Computed values

[HSE12s] ZnCu2Ag [P4/mmm]: elastic stiffness constant C13 = 87.95 GPa, elastic stiffness constant C33 = 122.8 GPa, elastic stiffness constant C44 = 58.50 GPa, ν (Hill average) = 0.335, isotropic aggregate VP = 4.111 km s⁻¹, transverse elastic wave velocity in the polycrystal = 2.046 km s⁻¹
[DFT-PBEsol] In2CN2O2 [P63/mmc, No. 194] (remark: doubtful): directionally averaged hole effective mass (harmonic mean) = 1.317 m0
[DFT-r2SCAN] MoPt4Ni3 intermetallic [I4/mmm, No. 139], 6 GPa: average volume per atom = 13.3 Å³/atom
[DFT-HSE06] CsBiS2 [R3m]: θD from the mean sound velocity = 205.7 K
[MS0] LiFeO2 (lithium iron oxide) [I41/amd, No. 141], ↑↑ spin arrangement (remark: doubtful: the cells may be in different spin or electronic states, so their differences needn't come from the stated change): N(E) within ~0.4 eV of EF = 0.659 states/eV per atom, maximum local spin moment = 2.928 Bohr magnetons [lab value: LiFeO2 (tetragonal, I41/amd): ordered moment = 4.5 μB (for Fe, 77 K)]
[DFT-PBEsol] Mg4SiGe3P2As6 [P1, No. 1], uniaxial strain ∥ [001]: -1.5%: average volume per atom = 23.5 Å³/atom
[DFT-HSE06] Pd6HfGe4 [P-6m2], on the lattice of Ni6HfGe4: N(E) within ~0.4 eV of EF = 0.267 states/eV per atom
[DFT-HSE06] RuNiPtIn [F-43m]: calculated band gap = 0.00 eV
[PET-OMat-S (machine-learned potential)] Ni3GeSi2 [Pmm2, No. 25], [001], [100] shear strain component = +6.75% (remark: doubtful): elastic strain energy = 16.59 meV/atom, tangential stress = 6.580 GPa
[DFT-r2SCAN] TaW3Co8 intermetallic [P-4m2, No. 115]: crystallographic density Dx = 13.37 g/cm³, mean NN distance = 2.487 Å, a-axis length = 4.726 Å, lattice parameter c = 6.695 Å, average distance from the Ta site to its 16 nearest neighbors = 2.814 Å
[PET-OMat-S (machine-learned potential)] Ca4Zr3O10 (calcium zirconium oxide) [I4/mmm, No. 139]: average volume per atom = 14.3 Å³/atom
[PET-OMAD-S (machine-learned potential)] ordered Sn0.8Ge0.2Te [I4/mmm, No. 139], uniaxial strain ∥ [001]: +1.5%: elastic strain energy = 2.417 meV/atom, stress along the uniaxial loading direction (positive for tension) = 1.652 GPa
[DFT-r2SCAN] TiCo intermetallic [Pnma, No. 62]: θD from the mean sound velocity = 372.1 K [lab value: TiCo (Pm-3m): Debye temperature = 400 K (from elastic constants, quoted from Siethoff)]
[DFT-r2SCAN] Ba8Sn3GeP8 [P1], -1.6% biaxial strain in the (001) plane: distance from P to its farthest first-shell neighbor = 2.485 Å, strain perpendicular to the (001) plane = 1.139 %
[DFT-r2SCAN] Mn3Sb [Cmcm]: crystallographic density Dx = 6.534 g/cm³, mean NN distance = 2.769 Å, a-axis length = 4.071 Å, cell length b = 17.64 Å, lattice parameter c = 4.057 Å, average distance from the Sb site to its 9 nearest neighbors = 2.865 Å
[HSE12s] Pt3Cu4 [R3m]: N(E) within ~0.2 eV of EF = 0.312 states/eV per atom
[DD-r²SCANH+SOC] C4H6N2Te2Ge [Pmmn], at 1 GPa: calculated direct band gap = 4.359 eV
[AM05] Mg4Ce2PtCu intermetallic [Amm2, No. 38]: magnetic moment = 0.20 μB per atom
[DFT (LDA)] FePdNi6 intermetallic [P4/mmm, No. 123]: N(E) within ~0.2 eV of EF = 1.266 states/eV per atom, spin polarization ratio near the Fermi energy = -63.45 %, arithmetic mean of the Voigt and Reuss shear moduli = 104.5 GPa, aggregate Young's modulus Y (VRH) = 274.7 GPa, elastic stiffness constant C11 = 409.4 GPa, elastic stiffness constant C12 = 128.1 GPa
[DFT-HSE06] SrIn2SnO6 (strontium indium tin oxide) [R-3, No. 148]: electron band mass = 0.34 m0
[DFT-r2SCAN] CaYCo2Ga intermetallic [Imm2, No. 44]: average volume per atom = 18.3 Å³/atom
[MACE-MPA-0 (machine-learned potential)] Ni6Cu2SnPb11 intermetallic [Pm, No. 6]: arithmetic mean of the Voigt and Reuss shear moduli = 22.50 GPa, aggregate Young's modulus Y (VRH) = 59.95 GPa, ν (Hill average) = 0.332, isotropic aggregate VP = 2.900 km s⁻¹, transverse elastic wave velocity in the polycrystal = 1.454 km s⁻¹, θD from the mean sound velocity = 172.1 K
[DFT-r2SCAN] RuNi2Pt2Pd [I4mm] (remark: doubtful): total energy with respect to the I-4m2-ordered phase = 10.46 meV/atom
[EAM (force field)] CoPd3Pt3 intermetallic [R3m, No. 160]: bulk modulus B0 = 250 GPa